SrBiFeTiO6 (R3), Se substitutional on O (Se_O) (next to 1 Fe and 1 Ti), 1/24 substitution; DFT-r2SCAN (remark: not the ground state); unit-cell parameter a 5.990 Å; c 14.52 Å; avg. dopant–NN distance (2 neighbors) 2.672 Å; per-atom volume change ΔV/V0 11.18 %
Ga2Al3Sb5 (I-4m2); DFT-r2SCAN; unit-cell parameter a 4.360 Å; c 30.74 Å
La2Ni3Si2, (001) film, about 12 Å thick (on the ordered crystal's own axes); DFT-PBEsol; unit-cell parameter a 3.725 Å; b-axis lattice constant 10.95 Å; average distance from each atom to its closest neighbor 2.486 Å; vertical distance between the top and bottom atoms 10.51 Å
LaPtPdGa2 (Cmme), Ag substitutional on Pt (Ag_Pt), 1/6 substitution; DFT-r2SCAN; unit-cell parameter a 6.149 Å; b-axis lattice constant 6.383 Å; c 10.05 Å; avg. dopant–NN distance (5 neighbors) 2.640 Å; per-atom volume change ΔV/V0 0.747 %
Ca4GeSe5 (I4), Sn substituting for Ge, 1 in 4; DFT-r2SCAN; unit-cell parameter a 9.360 Å; c 5.930 Å; avg. dopant–NN distance (6 neighbors) 3.012 Å; per-atom volume change ΔV/V0 0.819 %
Sr3As2 (C2/m), Se substituting for As, 1 in 14; DFT-r2SCAN; unit-cell parameter a 7.586 Å; b-axis lattice constant 14.47 Å; c 4.597 Å; avg. dopant–NN distance (6 neighbors) 3.186 Å; per-atom volume change ΔV/V0 -0.465 %
ordered Mg0.5Zn0.5O (C2/m), Cl substitutional on O (Cl_O) (next to 5 Mg and 1 Zn), 1/18 substitution; DFT-r2SCAN; unit-cell parameter a 10.10 Å; b-axis lattice constant 3.044 Å; c 8.705 Å; avg. dopant–NN distance (6 neighbors) 2.372 Å; per-atom volume change ΔV/V0 5.823 %
La2Y3LuO9 (P3m1); DFT-r2SCAN; unit-cell parameter a 3.741 Å; c 17.78 Å
zinc tin antimonide (I-42d); DFT-r2SCAN; unit-cell parameter a 6.327 Å; c 12.63 Å; vs experiment: a = 6.284, c = 12.556 Å (295 K, powder XRD)
Cd3Zn3S4Te2 (P3m1); DFT-HSE06; unit-cell parameter a 4.173 Å; c 20.41 Å
RuCuPt3Al2 (I4mm); DFT-r2SCAN; unit-cell parameter a 2.776 Å; c 26.05 Å; volumetric mass density 13.30 g/cm3; average distance from each atom to its closest neighbor 2.631 Å; average distance from Cu to its 12 nearest neighbors 2.709 Å; average distance from Pt to its 12 nearest neighbors 2.709 Å
SbS (Cm); rev-vdW-DF2; unit-cell parameter a 5.516 Å; b-axis lattice constant 13.73 Å; c 3.820 Å; volumetric mass density 4.882 g/cm3; average distance from each atom to its closest neighbor 2.578 Å; average distance from S to its 2 nearest neighbors 2.580 Å
In6NP4As (R3); DFT-r2SCAN; unit-cell parameter a 7.066 Å; c 20.05 Å; volumetric mass density 5.183 g/cm3; average distance from each atom to its closest neighbor 2.402 Å; mean shortest distance from In to any other atom 2.322 Å
FeCo2Ni (R3m), Ga substitutional on Ni (Ga_Ni), 11.1% Ga-doped; DFT-PBEsol; unit-cell parameter a 2.460 Å; c 24.32 Å; avg. dopant–NN distance (12 neighbors) 2.499 Å; per-atom volume change ΔV/V0 0.278 %
Ba2SiO2S2 (P21/m); DFT-HSE06; unit-cell parameter a 6.584 Å; b-axis lattice constant 6.119 Å; c 8.148 Å; volumetric mass density 4.255 g/cm3; average distance from each atom to its closest neighbor 2.094 Å; conventional unit cell angle β 108.5 °
BaZn2Ga6 (P4/mmm), Ge substitutional on Ga (Ge_Ga) (10-fold site), 1/24 substitution; DFT-r2SCAN; unit-cell parameter a 4.837 Å; c 7.810 Å; avg. dopant–NN distance (10 neighbors) 2.756 Å; per-atom volume change ΔV/V0 0.451 %
YLuNBi (P4/nmm); DFT-r2SCAN; unit-cell parameter a 4.515 Å; c 8.935 Å; volumetric mass density 8.878 g/cm3; average distance from each atom to its closest neighbor 2.467 Å; mean shortest distance from Y to any other atom 2.364 Å; mean shortest distance from Lu to any other atom 2.155 Å
Cu2ZnSnSSe3 (P1), Br substitutional on S (Br_S), 1/4 substitution; DFT-r2SCAN; unit-cell parameter a 5.673 Å; b-axis lattice constant 5.670 Å; c 6.964 Å; avg. dopant–NN distance (4 neighbors) 2.710 Å; per-atom volume change ΔV/V0 2.637 %
RhPd4Zn5 (P4/mmm); DFT-r2SCAN; unit-cell parameter a 3.048 Å; c 14.82 Å; volumetric mass density 10.32 g/cm3; average distance from each atom to its closest neighbor 2.601 Å; shortest interatomic distance 2.579 Å
SrV2O6 (C2/m), K substituting for Sr, 1 in 6; DFT-r2SCAN; unit-cell parameter a 9.311 Å; b-axis lattice constant 3.636 Å; c 7.415 Å; avg. dopant–NN distance (6 neighbors) 2.596 Å; per-atom volume change ΔV/V0 0.903 %
Sc3GaAl2N6 (P-3m1); DFT-r2SCAN; unit-cell parameter a 3.067 Å; c 14.81 Å
Sc3Zr (C2/m), Ti substitutional on Sc (Ti_Sc) (site 1 of 3), 1/24 substitution; DFT-r2SCAN; unit-cell parameter a 6.502 Å; b-axis lattice constant 6.502 Å; c 9.607 Å; avg. dopant–NN distance (12 neighbors) 3.164 Å; per-atom volume change ΔV/V0 -1.118 %
TiNb6Ga (Amm2), Hf substitutional on Ti (Hf_Ti), 1/4 substitution; DFT-r2SCAN; unit-cell parameter a 3.383 Å; b-axis lattice constant 9.114 Å; c 9.186 Å; avg. dopant–NN distance (14 neighbors) 3.063 Å; per-atom volume change ΔV/V0 0.902 %
ScPd2Ag (P4/mmm); DFT-r2SCAN; unit-cell parameter a 4.135 Å; c 3.800 Å
RuCu2O5 (C2/m); DFT-r2SCAN; unit-cell parameter a 9.478 Å; b-axis lattice constant 6.417 Å; c 8.397 Å
ThBi (Imma); DFT-r2SCAN; unit-cell parameter a 6.958 Å; b-axis lattice constant 10.65 Å; c 6.657 Å
HfNiP (Pnma); DFT-r2SCAN; unit-cell parameter a 6.281 Å; b-axis lattice constant 3.685 Å; c 7.100 Å; volumetric mass density 10.84 g/cm3; average distance from each atom to its closest neighbor 2.401 Å; shortest interatomic distance 2.275 Å; vs experiment: a = 6.24, b = 3.716, c = 7.135 Å (on the paper's own axes)
Ag2HgSnS2Se2 (Fmm2), As substitutional on S (As_S), 12.5% As-doped; DFT-r2SCAN; unit-cell parameter a 8.288 Å; b-axis lattice constant 8.395 Å; c 12.17 Å; avg. dopant–NN distance (4 neighbors) 2.570 Å; per-atom volume change ΔV/V0 0.237 %
TbRuGa3 (Pm-3m), Ag substitutional on Ru (Ag_Ru), 1/6 substitution; DFT-PBEsol; unit-cell parameter a 6.356 Å; avg. dopant–NN distance (8 neighbors) 2.700 Å; per-atom volume change ΔV/V0 1.364 %
LaNiSb (P63/mmc), Si substitutional on Sb (Si_Sb), 1/8 substitution; DFT-r2SCAN; unit-cell parameter a 4.373 Å; c 8.498 Å; avg. dopant–NN distance (3 neighbors) 2.340 Å; per-atom volume change ΔV/V0 -1.544 %
Ti2CrCo (P4/mmm); DFT-r2SCAN; unit-cell parameter a 2.970 Å; c 6.005 Å
Pt2Sn3 (P63/mmc), Lu substitutional on Sn (Lu_Sn) (10-fold site), 16.7% Lu-doped; DFT-r2SCAN; unit-cell parameter a 4.392 Å; c 13.05 Å; avg. dopant–NN distance (10 neighbors) 3.074 Å; per-atom volume change ΔV/V0 0.906 %